rutile SnO₂ [P4₂/mnm], -1% isotropic strain within the (001) plane by GGA-PBE (remark: without LO-TO splitting) → highest optical phonon frequency at Γ 723 1/cm [expt.: unstrained SnO2 (P42/mnm): highest zone-centre phonon = 781 cm⁻¹ (Raman)]
SnSi₃ [P3m1] by GGA-PBE (remark: without LO-TO splitting) → highest optical phonon frequency at Γ 450 1/cm
La₂YAlO₆ [P3m1] by SevenNet-l3i5 (machine-learned potential) (remark: without LO-TO splitting) → highest optical phonon frequency at Γ 748 1/cm
InBN2 [P3m1] by GGA-PBEsol (remark: without LO-TO splitting) → highest optical phonon frequency at Γ 1239 1/cm
AgW [Pm3̄m] by SevenNet-l3i5 (machine-learned potential) (remark: without LO-TO splitting) → highest optical phonon frequency at Γ 154 1/cm
ZrTe₂, two-dimensional crystal, biaxially strained in plane by +1.5% by GGA-PBEsol (remark: without LO-TO splitting) → highest optical phonon frequency at Γ 213 1/cm
MgSnO₂ [P3m1], lattice parameters set to MgZnO₂ values by PET-OMat-S (machine-learned potential) (remark: without LO-TO splitting) → highest optical phonon frequency at Γ 717 1/cm
HfNbSnO₆ [Imm2] by MACE-MPA-0 (machine-learned potential) (remark: without LO-TO splitting) → highest optical phonon frequency at Γ 611 1/cm